Simulation summary

Experimentally, SiO2 (P6222) has a volume of 13.23 Å³/atom (diffraction). SiO2 (P6222) was studied in PET-MAD-S 1.6 (machine-learned potential), where its volume equals 13.7 Å³ per atom.

In the lab, ZnO (P63mc) shows a volume of 11.90 Å³/atom (298 K, diffraction). Within rev-vdW-DF2, ZnO (P4/nmm) is found to have a volume of 13.8 Å³ per atom.

Within PBE+U, Sr3Mn2O5F2 (I4/mmm) is found to have a volume of 13.8 Å³ per atom.

In experiments on unstrained Ta2O5 (Pmmm), the volume is 12.73 Å³/atom (diffraction). Ta2O5 (Pmmn) ((100) biaxial strain, ε = +1.5%) was studied in PET-OMat-S+D3(BJ) (machine-learned potential), where its volume equals 14.3 Å³ per atom.

Within r2SCAN, ordered CdS0.25Se0.25Te0.5 (P3m1) is found to have a volume of 31.1 Å³ per atom.

Within PBEsol, ZrTi2PdSi4 (Pm) is found to have a volume of 15.2 Å³ per atom.

Within PET-OMat-S (machine-learned potential), ordered AlP0.5As0.5 (R3m) is found to have a volume of 22.2 Å³ per atom.

NaLaZr2O6 (Imm2) was studied in r2SCAN, where its volume equals 13.5 Å³ per atom.

ordered Ge0.5Sn0.5HfC (P3m1) was studied in PET-MAD-S 1.6 (machine-learned potential), where its volume equals 18.5 Å³ per atom.

LaAgO2 (P63/mmc) (at 20 GPa) was studied in BLYP, where its volume equals 17.4 Å³ per atom.

TiRuIrAl (P4mm) (+1.5% axial strain in the [001] direction) was studied in r2SCAN, where its volume equals 14.1 Å³ per atom.

In the lab, unstrained NbRu (P4/mmm) shows a volume of 15.88 Å³/atom (diffraction). Within PBEsol, NbRu (P4/mmm) (-1.2% axial strain in the [110] direction) is found to have a volume of 15.4 Å³ per atom.

SrFe2ZrO6 (Imm2) was studied in rigid-ion Morse (force field), where its volume equals 11.5 Å³ per atom.

Sr3SnZr2O9 (Cmmm) (at 12 GPa) was studied in MACE-MPA-0 (machine-learned potential), where its volume equals 13.5 Å³ per atom.

Cd3Cu3P4 (P-42m) (at 6 GPa) was studied in PBE, where its volume equals 18.4 Å³ per atom.

When unstrained SrTiO3 (Pm-3m) is measured, the volume is 11.91 Å³/atom (diffraction). Within rigid-ion Morse (force field), SrTiO3 (Amm2) ((010) biaxial strain, ε = +1%) (remark: doubtful) is found to have a volume of 12.2 Å³ per atom.

Within PBEsol, ordered SrTi0.5Zr0.5S3 (P4/mmm) is found to have a volume of 22.7 Å³ per atom.

Ho4FeAs (P4/mcc) was studied in PBE, where its volume equals 24.3 Å³ per atom.

Within PBE+D3(BJ), Nb3ReS4Se4 (P3m1) is found to have a volume of 19.4 Å³ per atom.

Measurements on CrO2 (P42/mnm) find a volume of 9.50 Å³/atom (diffraction). CrO2 (Pnma) (spin polarisation off) was studied in PBEsol, where its volume equals 9.7 Å³ per atom.

Zr4V4W3Re (C2/m) (-1% uniaxial strain along [100]) was studied in PBE, where its volume equals 17.4 Å³ per atom.

Measurements on GeO2 (P42/mnm) find a volume of 9.23 Å³/atom (diffraction). rutile GeO2 was studied in MACE-MPA-0 (machine-learned potential), where its volume equals 9.7 Å³ per atom.

Within PBEsol, Li2NbBiO6 (R-3) (-0.75% uniaxial strain along [0001]) is found to have a volume of 11.2 Å³ per atom.

Li2MnCoP2 (P-4m2) ((001) biaxial strain, ε = -1%) was studied in PBE, where its volume equals 13.3 Å³ per atom.